First-principles data

1. LaSO (Cmce): r2SCAN computed VBM–CBM gap 1.86 eV [expt.: optical gap = 2.56 eV (the onset of absorption within the sulphur pairs, at an unstated temperature, by diffuse reflectance, on a powder)]
2. ordered Ga0.8Al0.2P (Imm2): PBEsol computed VBM–CBM gap 1.48 eV
3. CuPt-ordered In0.5Ga0.5P (11-20), film thickness 4.1 Å: HSE06@PBE computed VBM–CBM gap 2.61 eV [expt.: bulk In0.5Ga0.5P (R3m): band gap = 1.8 eV (spontaneously ordered sample, approximate value)]
4. Al4PAs2Sb (R3m), (11-20) surface, 6.1 Å film: HSEsol (remark: doubtful: the step to a band edge, which was taken from another method's bands, may not hold here) computed VBM–CBM gap 0.60 eV
5. Mg4PBr5 (10-10) (P-62m), film thickness 6.8 Å: PBE computed VBM–CBM gap 2.47 eV
6. ordered In0.5Al0.5P0.75As0.25 (Pmm2): GW (G0W0 from PBE) computed VBM–CBM gap 1.82 eV
7. Pt4O4SeS3 (P3m1): vdW-DF-cx computed VBM–CBM gap 0.28 eV
8. rhombohedral Al4C3 (R-3m): HSE06 computed VBM–CBM gap 2.19 eV [expt.: band gap = 2.0 eV (approximate value)]